PBE run on Al1 Ga1 O3 (#161) finished: lattice constant a = 4.931 Å, lattice constant c = 13.32 Å, density = 5.138 g/cm³, mean distance to the nearest neighbour = 1.900 Å
PBEsol run on CsAlSiO4 (Pna21) finished: lattice constant a = 8.987 Å, lattice constant b = 9.376 Å, lattice constant c = 5.407 Å, density = 3.673 g/cm³, mean distance to the nearest neighbour = 1.845 Å [measured: a = 8.875, b = 9.414, c = 5.435 Å (diffraction, on the paper's own axes)]
PBE+D3(BJ) run on Ga2 In2 Se3 Te1 (#156) finished: lattice constant a = 3.981 Å, lattice constant c = 16.43 Å, density = 5.402 g/cm³, mean distance to the nearest neighbour = 2.611 Å
PBE run on Mn12 P7 Y2 (#174) finished: lattice constant a = 9.282 Å, lattice constant c = 3.599 Å
PBE run on LiScF4 (lithium scandium tetrafluoride) (#166) finished: lattice constant a = 3.718 Å, lattice constant c = 17.25 Å, density = 3.085 g/cm³, mean distance to the nearest neighbour = 2.120 Å, shortest distance from Sc to its first shell of neighbours = 1.994 Å, longest distance from Sc to its first shell of neighbours = 2.208 Å
PBEsol run on InScO3 (R-3c) finished: lattice constant a = 5.507 Å, lattice constant c = 14.00 Å, density = 5.629 g/cm³, mean distance to the nearest neighbour = 2.055 Å
PBE run on monoclinic HfO2 (P21/c), -1.5% biaxial strain in the (100) plane finished: lattice constant a = 5.225 Å, lattice constant b = 5.139 Å, lattice constant c = 5.263 Å, density = 10.04 g/cm³, mean distance to the nearest neighbour = 2.084 Å, shortest distance from Hf to its first shell of neighbours = 2.053 Å [measured: HfO2 (P21/c): a = 5.117, b = 5.175, c = 5.291 Å (on the paper's own axes); unstrained HfO2 (monoclinic, baddeleyite type, P21/c): density 10.108 g/cm³ (298 K, X-ray density)]
PBEsol run on Li2BeSiO4 (Pc), +1.5% uniaxial strain along [010] finished: lattice constant a = 4.695 Å, lattice constant b = 5.018 Å, lattice constant c = 7.666 Å, density = 2.675 g/cm³, mean distance to the nearest neighbour = 1.717 Å, shortest distance from O to its first shell of neighbours = 1.638 Å [measured: Li2BeSiO4 (Pc): a = 4.702 Å (single crystal, single-crystal X-ray diffraction, on the paper's own axes); unstrained Li2BeSiO4 (liberite, Pc): density 2.69 g/cm³]
PBE run on AsAlO3 (R3m), at 6 GPa finished: lattice constant a = 5.292 Å, lattice constant c = 6.842 Å, density = 4.500 g/cm³, mean distance to the nearest neighbour = 1.844 Å, shortest distance from O to its first shell of neighbours = 1.838 Å, longest distance from O to its first shell of neighbours = 2.018 Å
PBE run on SrZrO3 (SZO) (#99), under 3 GPa pressure finished: lattice constant a = 4.138 Å, lattice constant c = 4.187 Å, density = 5.256 g/cm³, mean distance to the nearest neighbour = 2.182 Å, shortest distance from O to its first shell of neighbours = 2.021 Å, longest distance from O to its first shell of neighbours = 2.165 Å [measured: SrZrO3 (Pnma) at ambient pressure: density 5.45 g/cm³]
PBE run on theta-CuGa2, +0.5% [110] uniaxial strain finished: lattice constant a = 2.863 Å, lattice constant c = 5.862 Å, density = 7.014 g/cm³, mean distance to the nearest neighbour = 2.563 Å, shortest distance from Ga to its first shell of neighbours = 2.536 Å, longest distance from Ga to its first shell of neighbours = 2.863 Å [measured: unstrained CuGa2 (P4/mmm): a = 2.83, c = 5.839 Å (diffraction)]
PBE run on hexagonal manganese telluride, magnetic moments reversed on every other (0001) plane finished: lattice constant a = 4.099 Å, lattice constant c = 6.447 Å, density = 6.463 g/cm³, mean distance to the nearest neighbour = 2.863 Å [measured: MnTe (hexagonal, P63/mmc): density 6 g/cm³ (298 K); MnTe (α, NiAs type, P63/mmc): a = 4.13, c = 6.672 Å (175 K)]
PBEsol run on K2TaCl6 (potassium hexachlorotantalate(IV)) (#225) finished: lattice constant a = 9.781 Å, density = 3.349 g/cm³, mean distance to the nearest neighbour = 2.627 Å, shortest distance from Ta to its first shell of neighbours = 2.390 Å, longest distance from Ta to its first shell of neighbours = 2.390 Å [measured: a = 9.993 Å (293 K, diffraction); K2TaCl6 (phase not stated): density 3.017 g/cm³]
LDA run on Mo3 N4 W1 (#156), -1.6% (0001) biaxial strain finished: lattice constant a = 2.773 Å, lattice constant c = 22.76 Å, density = 11.56 g/cm³, mean distance to the nearest neighbour = 2.122 Å, shortest distance from W to its first shell of neighbours = 2.098 Å, longest distance from W to its first shell of neighbours = 2.174 Å
PBEsol run on Ge1 Ni2 Si1 (#31), +2% (001) biaxial strain finished: lattice constant a = 3.439 Å, lattice constant b = 5.356 Å, lattice constant c = 5.506 Å, density = 7.143 g/cm³, mean distance to the nearest neighbour = 2.309 Å, shortest distance from Ge to its first shell of neighbours = 2.354 Å
PBEsol run on Sn5Ge11 (Pmm2), -0.75% biaxial strain in the (010) plane finished: lattice constant a = 4.176 Å, lattice constant b = 16.93 Å, lattice constant c = 5.909 Å, density = 5.533 g/cm³, mean distance to the nearest neighbour = 2.508 Å, shortest distance from Sn to its first shell of neighbours = 2.614 Å
LDA run on Co7 Ge6 Sc4 (#229), +1.6% [111] uniaxial strain finished: lattice constant a = 7.684 Å, density = 7.528 g/cm³, mean distance to the nearest neighbour = 2.452 Å, shortest distance from Ge to its first shell of neighbours = 2.370 Å, longest distance from Ge to its first shell of neighbours = 2.435 Å, mean transverse strain = -0.347 % [measured: unstrained Co7 Ge6 Sc4 (U4Re7Si6 type, Im-3m): a = 7.85 Å]
PBE run on low kalsilite (KAlSiO4) finished: lattice constant a = 5.229 Å, lattice constant c = 8.860 Å, density = 2.503 g/cm³, mean distance to the nearest neighbour = 1.846 Å [measured: a = 5.16, c = 8.69 Å (kalsilite), density 2.61 g/cm³ (kalsilite, hexagonal, specific gravity of mineral)]
rev-vdW-DF2 run on Mo1 Te8 W3 (#187), -1.5% (0001) biaxial strain finished: lattice constant a = 3.482 Å, lattice constant c = 28.42 Å, density = 9.283 g/cm³, mean distance to the nearest neighbour = 2.727 Å, shortest distance from Te to its first shell of neighbours = 2.722 Å, longest distance from Te to its first shell of neighbours = 2.729 Å
PBE run on Fe1 Ge1 Nd1 Sn1 (#71) finished: lattice constant a = 4.465 Å, lattice constant b = 9.239 Å, lattice constant c = 16.55 Å
PBE run on Ba2 Lu1 Nb1 O6 (#225) finished: lattice constant a = 8.432 Å, density = 7.075 g/cm³, mean distance to the nearest neighbour = 2.225 Å
PBEsol run on C3 Ge1 Si4 (#186) finished: lattice constant a = 6.561 Å, lattice constant c = 5.390 Å, density = 3.653 g/cm³, mean distance to the nearest neighbour = 1.970 Å, shortest distance from Si to its first shell of neighbours = 1.919 Å, longest distance from Si to its first shell of neighbours = 2.007 Å
PBEsol run on As1 Ca4 O1 Sb1 (#107) finished: lattice constant a = 4.552 Å, lattice constant c = 15.97 Å, density = 3.743 g/cm³, mean distance to the nearest neighbour = 2.598 Å
rVV10 run on PbSeO3 (P21/m), +0.8% biaxial strain in the (001) plane finished: lattice constant a = 4.570 Å, lattice constant b = 5.656 Å, lattice constant c = 6.672 Å, density = 6.731 g/cm³, mean distance to the nearest neighbour = 1.906 Å, shortest distance from Se to its first shell of neighbours = 1.728 Å [measured: PbSeO3 (P21/m): a = 4.544, b = 5.514, c = 6.634 Å (single crystal, single-crystal X-ray diffraction, on the paper's own axes); unstrained PbSeO3 (monoclinic, P21/m): density 7 g/cm³ (298 K)]
PBE+D3(BJ) run on TiSnS4 (P-3m1) finished: lattice constant a = 3.530 Å, lattice constant c = 11.36 Å, density = 3.992 g/cm³, mean distance to the nearest neighbour = 2.497 Å
PBE+U run on Co2 Gd5 In4 (#55) finished: lattice constant a = 8.063 Å, lattice constant b = 18.22 Å, lattice constant c = 3.628 Å
PBE+U run on AgCdVO4 (Pnma) finished: lattice constant a = 10.06 Å, lattice constant b = 7.072 Å, lattice constant c = 5.536 Å [measured: a = 9.786, b = 6.994, c = 5.439 Å (diffraction, on the paper's own axes)]
PBEsol run on Br3 Li2 (#167), under 4 GPa pressure finished: lattice constant a = 6.540 Å, lattice constant c = 16.06 Å, density = 4.247 g/cm³, mean distance to the nearest neighbour = 2.495 Å, shortest distance from Br to its first shell of neighbours = 2.495 Å, longest distance from Br to its first shell of neighbours = 2.621 Å
PBEsol run on VSe2 (vanadium diselenide) (#205), under 3 GPa pressure finished: lattice constant a = 6.064 Å, density = 6.223 g/cm³, mean distance to the nearest neighbour = 2.511 Å, mean distance from the V site to its 6 nearest neighbours = 2.525 Å
PBEsol run on niccolite (nickel arsenide), under 7.5 GPa pressure finished: lattice constant a = 3.548 Å, lattice constant c = 4.877 Å, density = 8.345 g/cm³, mean distance to the nearest neighbour = 2.384 Å, shortest distance from Ni to its first shell of neighbours = 2.384 Å, longest distance from Ni to its first shell of neighbours = 2.439 Å [measured: NiAs (NiAs type (B8), P63/mmc) at ambient pressure: a = 3.638, c = 5.059 Å; NiAs (niccolite, P63/mmc) at ambient pressure: density 7.5 g/cm³ (specific gravity of natural mineral)]
r2SCAN run on SrGa2 (strontium digallide) (#191), -4.5% [1-100] uniaxial strain finished: lattice constant a = 4.175 Å, lattice constant c = 4.813 Å, density = 5.052 g/cm³, mean distance to the nearest neighbour = 2.731 Å, shortest distance from Ga to its first shell of neighbours = 2.412 Å, longest distance from Ga to its first shell of neighbours = 2.462 Å [measured: unstrained SrGa2 (AlB2 type, P6/mmm): a = 4.344, c = 4.732 Å]
PBE run on MgScLuO4 (Aem2), at 6 GPa finished: lattice constant a = 5.395 Å, density = 6.388 g/cm³, mean distance to the nearest neighbour = 1.986 Å